Computed values

PBEsol predicts that a (110)-oriented surface of rutile (O₂Ti) (t_film = 13.0 Å) has an ionization potential (IP) of 7.41 eV. Experiment gives it an ionisation energy of 7.67 eV (single crystal, (110) face, UPS work function plus XPS valence-band edge).